First-principles data

[DFT-PBEsol] SnGe3SeTe3 in Cm, Al substituting for Ge (site 3 of 3), 1 in 18: substitutional energy = -0.2 eV
[GAM] BeSiP2 in I-42d, tetragonal: single-crystal elastic constant C44 = 90.66 GPa, ν_VRH = 0.183, longitudinal wave velocity of the polycrystalline aggregate = 8.886 km s⁻¹, v_t (polycrystal) = 5.536 km s⁻¹, θ_D from the mean sound velocity = 711.9 K
[DFT-PBEsol] Cd5S3Te2 in R3m: lowest zone-center optical phonon frequency (negative if imaginary) = 21.45 cm⁻¹
[DFT-PBEsol] ScZr3In3 in P63/m, hexagonal: single-crystal elastic constant C44 = 25.10 GPa, ν_VRH = 0.343, longitudinal wave velocity of the polycrystalline aggregate = 4.266 km s⁻¹, v_t (polycrystal) = 2.086 km s⁻¹, θ_D from the mean sound velocity = 249.0 K
[PBEsol+U] VPO5, 2D form: ionization energy = 7.6 eV
[vdW-DF] Rb2PdAgF6 in I4/mmm, tetragonal, Ca atom occupying a Rb lattice site (Ca_Rb), 1 out of 6: D(E) averaged from about 0.4 eV below to about 0.4 eV above E_F = 0.327 states/eV per atom
[DFT-r2SCAN] BiO2 in C2/c, monoclinic: atomic volume = 14 A^3/atom; vs expt.: volume = 13.98 Å³/atom (diffraction)
[DFT-PBEsol] Ca3GaO in Pm-3m, cubic, Hg atom occupying a Ga lattice site (Hg_Ga), 1 out of 7: substitutional energy = -0.2 eV